At the r2SCAN level, rhombohedral YbTiN2 (space group R-3m) shows a shear modulus of 161.5 GPa and a Young's modulus of 389 GPa.
According to r2SCAN, tetragonal KNaHg2Bi2 (space group P-4m2) has a shear modulus of 11.1 GPa and a Young's modulus of 29.8 GPa.
According to r2SCAN, 3R-CuRhO2 has a shear modulus of 49 GPa and a Young's modulus of 134 GPa.
At the r2SCAN level, monoclinic NaVO3 (space group Pm) shows a shear modulus of 31.5 GPa and a Young's modulus of 81 GPa.
At the PBEsol level, hexagonal ScCuCd (space group P-62m) shows a shear modulus of 31 GPa and a Young's modulus of 84 GPa.
At the r2SCAN level, M'-fergusonite HoTaO4 shows a shear modulus of 79 GPa and a Young's modulus of 204 GPa.
According to r2SCAN+rVV10, RbKO (space group R-3m) has a shear modulus of 12.7 GPa and a Young's modulus of 33.6 GPa.
According to r2SCAN, cubic ZnO2 has a shear modulus of 72 GPa and a Young's modulus of 188 GPa.
According to r2SCAN, ZrGeF6 (space group R3) has a shear modulus of 3.8 GPa and a Young's modulus of 10.1 GPa.
According to r2SCAN, CsRb(N3)2 (space group P4/mbm) has a shear modulus of 8 GPa and a Young's modulus of 21 GPa.
At the r2SCAN level, monoclinic Si3O4NCl (space group Cm) shows a shear modulus of 54 GPa and a Young's modulus of 138 GPa.
At the r2SCAN level, tetragonal CaAlBS4 (space group I-4) shows a shear modulus of 33.2 GPa and a Young's modulus of 81.6 GPa.
According to r2SCAN, orthorhombic UFeB2 (space group Pnma) has a shear modulus of 91.7 GPa and a Young's modulus of 229 GPa.
At the r2SCAN+rVV10 level, hexagonal RbNaO (space group P63/mmc) shows a shear modulus of 21 GPa and a Young's modulus of 53 GPa.
According to r2SCAN, monoclinic ZnBeSi2O6 (space group C2) has a shear modulus of 46.2 GPa and a Young's modulus of 116 GPa.
At the r2SCAN level, tetragonal Li2CuTaSe4 (space group P-42m) shows a shear modulus of 8 GPa and a Young's modulus of 21 GPa.
According to r2SCAN+rVV10, PrPO4 (space group I41/a) (no spin) has a shear modulus of 57.9 GPa and a Young's modulus of 155 GPa. As measured, PrPO4 (P21/c) has a shear modulus of 64 GPa (polycrystal) and a Young's modulus of 164 GPa (polycrystal).
At the r2SCAN level, orthorhombic LiSbO3 (space group Pnna) shows a shear modulus of 71 GPa and a Young's modulus of 176 GPa.
At the r2SCAN level, tetragonal YSeF (space group P4/nmm) shows a shear modulus of 52 GPa and a Young's modulus of 133 GPa.
According to r2SCAN, alpha-quartz SiO2 (space group P3221) has a shear modulus of 44 GPa and a Young's modulus of 96 GPa. Measurements on it find a shear modulus of 44.1 GPa (single crystal, Hill average of measured single-crystal constants) and a Young's modulus of 76 GPa (quartz, single crystal, whisker, along whisker axis).
According to r2SCAN, tetragonal ThIr2Si2 (space group P4/nmm) has a shear modulus of 92 GPa and a Young's modulus of 240 GPa.
According to r2SCAN, cubic ScCuSn (space group F-43m) has a shear modulus of 62 GPa and a Young's modulus of 152 GPa.
According to r2SCAN, monoclinic Ca(IO3)2 (space group P21) has a shear modulus of 15.1 GPa and a Young's modulus of 36.9 GPa.
According to r2SCAN, SrGd2B2N4 (space group Immm) has a shear modulus of 85.1 GPa and a Young's modulus of 212 GPa.
At the r2SCAN level, monoclinic GeF3 (space group P21/c) shows a shear modulus of 13 GPa and a Young's modulus of 33 GPa.
At the r2SCAN level, tetragonal PrPd2Si2 (space group I4/mmm) shows a shear modulus of 62 GPa and a Young's modulus of 162 GPa.
At the r2SCAN level, monoclinic KNaRh2O4 (space group P2/m) shows a shear modulus of 72 GPa and a Young's modulus of 182 GPa.
At the r2SCAN+rVV10 level, trigonal Ba2AsCl (space group P3m1) shows a shear modulus of 12 GPa and a Young's modulus of 31.5 GPa.
According to PBEsol, YAgCd (space group P-62m) has a shear modulus of 22 GPa and a Young's modulus of 62 GPa.
According to r2SCAN, monoclinic TbHo2BiO3 (space group C2/m) has a shear modulus of 50 GPa and a Young's modulus of 130 GPa.
According to r2SCAN, CaZrN2 (space group R-3m) has a shear modulus of 133.5 GPa and a Young's modulus of 319 GPa.
According to r2SCAN+rVV10, monoclinic KSbS2 (space group C2/c) has a shear modulus of 9.2 GPa and a Young's modulus of 24.2 GPa.